{"compound": "CaNi2Ge2", "space_group": "I4/mmm", "method": "DFT-PBEsol", "volume [Å³ per atom]": 16}
{"compound": "SrLa3MgAlO8", "space_group": "Amm2", "method": "DFT (r2SCAN)", "volume [Å³ per atom]": 13}
{"compound": "Sc3PtGe3", "space_group": "C2/m", "method": "DFT (r2SCAN)", "volume [Å³ per atom]": 18}
{"compound": "CuTaF6", "space_group": "R-3", "method": "r²SCAN+rVV10", "volume [Å³ per atom]": 13}
{"compound": "Ca3Cd", "space_group": "Pnma", "system": "no spin", "method": "DFT (r2SCAN)", "volume [Å³ per atom]": 37}
{"compound": "Ca3(BO3)As", "space_group": "P63/mmc", "method": "r²SCAN+rVV10", "volume [Å³ per atom]": 17}
{"compound": "Ag2CuPO4", "space_group": "P1", "method": "DFT (r2SCAN)", "volume [Å³ per atom]": 13}
{"compound": "cubic Laves phase YCo2", "experiment": "volume = 15.65 Å³/atom (diffraction)", "method": "DFT (r2SCAN)", "volume [Å³ per atom]": 15}
{"compound": "strontium metaniobate", "space_group": "C2/c", "experiment": "SrNb2O6 (P21/c): volume = 13.18 Å³/atom (diffraction)", "method": "DFT (r2SCAN)", "volume [Å³ per atom]": 13}
{"compound": "SrAlSiN3", "space_group": "P21", "method": "r²SCAN+rVV10", "volume [Å³ per atom]": 12}
{"compound": "Li2SO4·H2O", "space_group": "P21", "experiment": "volume = 10.33 Å³/atom (diffraction)", "method": "DFT (r2SCAN)", "volume [Å³ per atom]": 10}
{"compound": "YNi6Zn6", "space_group": "Immm", "method": "revTPSS", "volume [Å³ per atom]": 13}
{"compound": "Bi2O2(SO4)", "space_group": "C2/c", "method": "DFT (r2SCAN)", "volume [Å³ per atom]": 13}
{"compound": "C3H5NS2", "space_group": "P-1", "experiment": "volume = 11.34 Å³/atom (120 K, diffraction)", "method": "r²SCAN+rVV10", "volume [Å³ per atom]": 11}
{"compound": "chalcopyrite silver aluminum telluride", "experiment": "volume = 29.31 Å³/atom (diffraction)", "method": "hybrid DFT (HSE06)", "volume [Å³ per atom]": 31}
{"compound": "Mg2AsF", "space_group": "Pmmn", "method": "DFT (r2SCAN)", "volume [Å³ per atom]": 17}